Simulation summary

ZrAg4Te4 (space group I-42m)
functional: HSE06
remark: doubtful: it includes the strain energy of another functional's geometry
E_form: -0.5 eV/atom

rock-salt ZrN (space group Fm-3m)
functional: BEEF-vdW
cell volume per atom: 12 Å3/atom
observed: volume = 11.99 Å³/atom (diffraction)

YScAsSb (space group R3m)
functional: HISS
lowest Γ-point phonon frequency excluding acoustic modes (imaginary reported as negative): 132.5 1/cm

IrNbSi (space group Imma), using the NbNiSi cell parameters
functional: PBEsol
calculated electronic band gap: 0.0 eV

ordered SnSe0.75Te0.25, isolated sheet, under an in-plane biaxial strain of +0.75%
functional: SCAN+rVV10
orientationally averaged effective hole mass (harmonic average): 0.205 m0

Pd12WMg3 (space group P4/mmm), external pressure of 12 GPa
functional: r2SCAN+rVV10
DOS within ~0.4 eV of EF: 0.658 states/eV per atom

CdPb2S3 (space group I4/mmm), under biaxial strain of +0.5% in the (110) plane
functional: r²SCAN
calculated Eg^dir: 1.319 eV

NiMo3Zr2 (space group R-3m)
functional: BEEF-vdW
cell volume per atom: 17 Å3/atom

Al2Cu6CoPt3 (space group Cm)
functional: HSE06
total magnetic moment per atom: 0.2 μB/atom

Ir2MgS6 (space group Cmmm)
functional: r²SCAN
DOS within ~0.4 eV of EF: 0.734 states/eV per atom

Sr2CaMgCu4As4 (space group C2/m)
functional: PET-OMat-S (machine-learned potential)
lowest Γ-point phonon frequency excluding acoustic modes (imaginary reported as negative): 63.69 1/cm

NiPdIn2 (space group Pmm2), -0.5% biaxial strain in the (001) plane
functional: r2SCAN+rVV10
DOS within ~0.4 eV of EF: 0.382 states/eV per atom
strain energy Es: 0.512 meV per atom
avg. in-plane stress (+ = tension): -1.067 GPa

InIrNbLi (space group F-43m)
functional: MVS
effective mass of electrons: 0.35 m0

Zr3O (space group R-3c), under biaxial strain of +1% in the (11-20) plane
functional: r²SCAN
calculated electronic band gap: 0.0 eV

ordered In0.5Al1.5NP (space group P3m1)
functional: HSE06
calculated electronic band gap: 0.4 eV

CaHfS3 (space group R-3)
functional: MACE-MPA-0 (machine-learned potential)
C44: 25.05 GPa
isotropic Poisson ratio (VRH): 0.322
longitudinal wave speed cL in a polycrystal: 4.600 km s⁻¹
transverse wave speed cT in a polycrystalline solid: 2.357 km s⁻¹
θD from elastic constants: 272.9 K

Ga2AlNAs2 (space group Imm2)
functional: mBEEF
calculated electronic band gap: 0.0 eV

Re3Ta5 (space group P4/mmm)
functional: HSE06
E_form: -0.5 eV/atom

Cd2Zn4Mo (space group I4/mmm)
functional: r2SCAN+rVV10
cell volume per atom: 18 Å3/atom

AgCuSc2O4 (space group C2/m), external pressure of 3 GPa
functional: r²SCAN
largest Cu–ligand distance in the first coordination shell: 1.853 Å
relative volume change: -2.105 %

CdCu2SiS3Se (space group Cm)
functional: MACE-MPA-0 (machine-learned potential)
cell volume per atom: 21 Å3/atom

WNb12O33 (space group C2), under biaxial strain of +1% in the (100) plane, other dimensions fixed
functional: HSE06
avg. NN distance rNN: 1.848 Å
d_min(Nb–first shell): 1.777 Å
largest Nb–ligand distance in the first coordination shell: 2.302 Å

Ti3HfCN3 (space group P4/mmm)
functional: PBEsol+SOC
DOS within ~0.2 eV of EF: 0.384 states/eV per atom

SnZnMn6 (space group P-6m2), using the Mn6ZnGe cell parameters
functional: HSE06
DOS within ~0.2 eV of EF: 0.447 states/eV per atom
spin polarisation of the electronic states near the Fermi level: -58.55 %
largest atomic spin magnetic moment: 3.362 μ_B

ZrCr2MnO8 (space group Cm)
functional: PBEsol
total magnetic moment per atom: 0.6 μB/atom

GeSi8C (space group R3m)
functional: r²SCAN
C33: 238.9 GPa
C44: 64.18 GPa
isotropic Poisson ratio (VRH): 0.232
empirical-model Hv: 9.982 GPa
longitudinal wave speed cL in a polycrystal: 8.243 km s⁻¹
transverse wave speed cT in a polycrystalline solid: 4.870 km s⁻¹

GaCu9Sc2 (space group P4/mmm)
functional: r²SCAN
calculated density: 7.515 g cm⁻³
avg. NN distance rNN: 2.599 Å
unit-cell parameter a: 3.924 Å
c: 10.50 Å
average distance from the Cu site to its 12 nearest neighbors: 2.678 Å

MgCdHg2Te4 (space group R3m)
functional: PBEsol
C44: 11.26 GPa
isotropic Poisson ratio (VRH): 0.352
longitudinal wave speed cL in a polycrystal: 3.010 km s⁻¹
transverse wave speed cT in a polycrystalline solid: 1.437 km s⁻¹
θD from elastic constants: 148.2 K

ZrFeMnGe2 (space group I-4m2), external pressure of 3 GPa
functional: PBEsol
total magnetic moment per atom: 0.7 μB/atom

SnZrSi2O8 (space group I-4), under biaxial strain of +3% in the (001) plane
functional: PBEsol
strong-absorption onset (α = 10 μm⁻¹): 3.365 eV
reflectance at 589 nm: 15.43 %
index of refraction at 589 nm: 2.294
extinction coefficient κ (λ = 589 nm): 0.000
index of refraction at 193 nm: 2.600
extinction coefficient κ (λ = 193 nm): 0.768

ordered Sn0.125Si0.875 (space group I-42m)
functional: GFN1-xTB (tight binding)
remark: without LO-TO splitting
highest phonon wavenumber at q = 0 (without LO–TO splitting): 472 1/cm

Sc2Fe2Al (space group Immm)
functional: PET-OMat-S (machine-learned potential)
bulk modulus B: 104 GPa